{"compound": "VAs (vanadium arsenide)", "space_group": "#194", "method": "DFT (PBE)", "cell volume per atom [Å^3/atom]": 15.3}
{"compound": "Ga₂AlP₂Sb", "space_group": "#156", "system": "lattice fixed to that of Ga₂AlAs₂Sb", "method": "DFT (r2SCAN)", "single-crystal elastic constant C44 [GPa]": 37.72, "polycrystalline Poisson's ratio ν (Hill average)": 0.186, "longitudinal acoustic velocity (polycrystalline average) [km/s]": 5.236, "aggregate shear-wave velocity V_S [km/s]": 3.252, "θ_D from elastic constants [K]": 365.9}
{"compound": "BiRuAl₂O₆ (bismuth ruthenium aluminum oxide)", "space_group": "#146", "method": "DFT (PBE)", "computed electronic band gap [eV]": 0.00}
{"compound": "CaZrCo10", "space_group": "P6/mmm", "method": "DFT (r2SCAN)", "net magnetization [μB/atom]": 1.32}
{"compound": "Ga₂PAs", "space_group": "#31", "method": "DFT (r2SCAN)", "ρ [g/cm³]": 4.748, "average distance from each atom to its closest neighbor [Å]": 2.381, "cell parameter a [Å]": 3.932, "lattice constant b [Å]": 7.867, "c lattice constant [Å]": 5.548, "average Ga-site bond length (4 nearest neighbors) [Å]": 2.407}
{"compound": "SiO₂", "space_group": "#46", "observed": "SiO2 (alpha quartz, P3121): formation enthalpy = -910.94 kJ/mol, or -3.1471 eV/atom", "method": "MACE-MPA-0 (machine-learned potential)", "formation energy per atom [eV per atom]": -2.98}
{"compound": "VNb2N3", "space_group": "P-62m", "method": "optB88-vdW", "remark": "doubtful: it includes the strain energy of another functional's geometry", "formation energy per atom [eV per atom]": -1.34}
{"compound": "ZrSn₃S₈ (zirconium tin sulfide)", "system": "isolated sheet, uniaxial ΔL/L_0 = -0.75% along the in-plane direction orthogonal to a shortest lattice vector", "method": "DFT-LDA", "remark": "doubtful: the differences between the cells may be largely numerical noise or rounding", "hole effective mass m_h* harmonically averaged over directions [m₀]": 0.359}
{"compound": "SnZnTe₂ (tin zinc telluride)", "space_group": "#99", "method": "rev-vdW-DF2", "density of states N(E) averaged over approximately E_F ± 0.2 eV [states/eV per atom]": 0.406, "average electron speed at the Fermi level [10⁵ m/s]": 5.909, "single-crystal elastic constant C11 [GPa]": 47.87, "single-crystal elastic constant C12 [GPa]": 70.65, "single-crystal elastic constant C13 [GPa]": 11.88, "single-crystal elastic constant C33 [GPa]": 23.99}
{"compound": "InGaAl₂SbAs₃", "space_group": "#6", "system": "external pressure of 3 GPa", "method": "DFT (PBEsol)", "cell parameter a [Å]": 7.126, "lattice constant b [Å]": 4.095, "c lattice constant [Å]": 7.124, "ρ [g/cm³]": 4.953, "average distance from each atom to its closest neighbor [Å]": 2.487, "smallest first-neighbour distance of aluminum [Å]": 2.454}
{"compound": "Pt₃Cu intermetallic", "space_group": "#187", "method": "DFT (PBE)", "density of states N(E) averaged over approximately E_F ± 0.2 eV [states/eV per atom]": 1.091, "average electron speed at the Fermi level [10⁵ m/s]": 4.369}
{"compound": "WMo₃Te₈ (tungsten molybdenum telluride)", "space_group": "#44", "system": "+0.5% [100] uniaxial strain", "method": "rev-vdW-DF2", "cell volume per atom [Å^3/atom]": 25.5}
{"compound": "SmOCl", "space_group": "P4/nmm", "system": "+0.8% biaxial strain in the (110) plane", "method": "DFT (PBEsol)", "out-of-plane strain ε_⊥ for the (110) orientation [%]": -0.528}
{"compound": "Ti₂SiGe₃", "space_group": "#20", "method": "DFT (r2SCAN)", "density of states N(E) averaged over approximately E_F ± 0.4 eV [states/eV per atom]": 0.332, "energy relative to the ordered C2 structure [meV atom⁻¹]": -5.746}
{"compound": "Si₂SSe₃", "space_group": "#5", "system": "lattice fixed to that of Ge₂SSe₃", "method": "HSE06+D3(BJ)", "computed smallest direct gap [eV]": 3.426}
{"compound": "NiFe", "space_group": "C2/m", "system": "+3% uniaxial strain along [010]", "observed": "unstrained NiFe (alloy, Fm-3m): saturation moment per atom = 1.64 μB (magnetic induction)", "method": "PW91", "net magnetization [μB/atom]": 1.60}
{"compound": "GaCu intermetallic", "space_group": "#156", "method": "DFT (PBE)", "formation energy per atom [eV per atom]": 0.03}
{"compound": "Ge₅Si₇", "space_group": "#156", "system": "-2% [11̄00] uniaxial strain", "method": "DFT (PBEsol)", "average strain perpendicular to the loading direction [%]": 0.430}
{"compound": "TiNbN₂ (titanium niobium nitride)", "space_group": "#141", "method": "MACE-MPA-0 (machine-learned potential)", "cell volume per atom [Å^3/atom]": 10.2}
{"compound": "LaCo₃Sn₇ intermetallic", "space_group": "#167", "method": "DFT (PBE)", "net magnetization [μB/atom]": 0.00}
{"compound": "Cu₂TaNbS₆ (copper tantalum niobium sulfide)", "space_group": "#26", "system": "+1.6% strain along [010], no Poisson relaxation", "method": "DFT (PBE)", "conduction-band effective mass [m₀]": 1.04}
{"compound": "CuSbTe₂", "space_group": "#62", "method": "PBE+D3(BJ)", "formation energy per atom [eV per atom]": 0.01}
{"compound": "VS₂ (vanadium sulfide)", "system": "isolated sheet, in-plane uniaxial ε = +3%, ⊥ shortest lattice translation, other dimensions kept constant", "method": "SevenNet-0 (machine-learned potential)", "lowest q = 0 optical phonon frequency ν_opt (minus sign if imaginary) [cm-1]": 71.30}
{"compound": "Ir₄SiGe₃", "space_group": "#6", "method": "DFT (PBEsol)", "formation energy per atom [eV per atom]": -0.43}